Simulation summary

PbSiO3 [Pm-3m] was studied in r2SCAN, where its bulk modulus equals 228 GPa. When PbSiO3 (P2/c) is measured, the bulk modulus is 52 GPa (synchrotron X-ray diffraction in a diamond anvil cell with helium).